[SevenNet-l3i5 (machine-learned potential)] CuPt-ordered GaAlAs2, ε_[0001] = -2.25%, uniaxial (remark: without LO-TO splitting): top optical phonon = 340 cm-1
[GFN1-xTB (tight binding)] Si7C in No. 215, -3% (001) biaxial strain: volume = 18 Å³/atom
[rigid-ion Morse (force field)] CoMgAl4O8 in No. 216: bulk modulus = 209 GPa
[MACE-MPA-0+D3(BJ) (machine-learned potential)] Ti4N4SO in No. 8: volume = 17 Å³/atom
[MACE-MPA-0 (machine-learned potential)] CdZn4O5 in R3m: volume = 13 Å³/atom
[r2SCAN+D3(BJ)] SnZnO2 in No. 99 (remark: doubtful): hole mass (harmonic mean over directions) = 1.645 m_e
[PBE+D3(BJ)] Al4Te2SeS in No. 156: computed band gap = 0.9 eV
[PBE+D3] zinc-blende InP in F-43m (remark: doubtful): static permittivity = 15; vs experiment: static permittivity 12.5 (cubic, 298 K)
[r²SCAN] TaMo3S5Se3 in No. 6, ε_[001] = -0.75%, uniaxial: density of states within about 0.4 eV of the Fermi level = 0.215 states/eV per atom
[GGA-PBE] NiZnAl2 in P21/m, +2% biaxial strain in the (010) plane, other dimensions held: density of states within about 0.2 eV of the Fermi level = 0.312 states/eV per atom, energy relative to the unstrained cell = 8.330 meV/atom, mean in-plane stress, positive in tension = 4.651 GPa
[SevenNet-0 (machine-learned potential)] SnSi3O8 in No. 12, -0.5% (100) biaxial strain: volume = 9 Å³/atom
[GGA-PBE] Sn3SiGe4 in No. 8, +1% (001) biaxial strain: volume = 28 Å³/atom
[GGA-PBE] W3CrB8 in No. 156: energy of formation = -0.4 eV/atom
[GGA-PBE] InGaO3 in No. 8: volume = 13 Å³/atom; vs experiment: InGaO3 (P63/mmc): volume 11.42 Å³/atom (diffraction)
[GGA-PBE] YIn2N3 in P-3m1 (remark: doubtful): hole mass (harmonic mean over directions) = 0.650 m_e
[PBE+U] tetragonal lead(II) titanate (remark: doubtful: it relaxed to a cell whose proportions differ from the given one's by over 8%): volume = 14 Å³/atom; vs experiment: volume 12.66 Å³/atom (90 K, diffraction)
[PET-MAD-S 1.6+D3(BJ) (machine-learned potential)] Ga4TeSe2S in No. 156: elastic constant C44 = 10.48 GPa
[GGA-PBE] Zn2SeTe in R3m, -1% biaxial strain in the (0001) plane: volume = 26 Å³/atom
[DFT-LDA] Ti2MoAlC2 in No. 186, -3% (11-20) biaxial strain: density of states within about 0.4 eV of the Fermi level = 0.339 states/eV per atom
[GGA-PBE] WRe3B8 in Imm2 (remark: doubtful: it includes the strain energy of another functional's geometry): energy of formation = -0.4 eV/atom
[GGA-PBE] In3Ga3P4As2 in No. 8: energy of formation = -0.3 eV/atom
[PET-OMat-S+D3(BJ) (machine-learned potential)] aluminum orthoarsenate in No. 82, ε_[001] = -3%, uniaxial: volume = 16 Å³/atom; vs experiment: unstrained AlAsO4 (P3121): volume 13.68 Å³/atom (diffraction)
[GGA-PBEsol] SnSiO4 in No. 3, +2% (001) biaxial strain: computed smallest direct gap = 2.697 eV
[PET-OMAD-S (machine-learned potential)] rutile tin(IV) oxide in No. 136, P = 6 GPa: volume = 12 Å³/atom; vs experiment: SnO2 (P42/mnm) at ambient pressure: volume 11.92 Å³/atom (diffraction)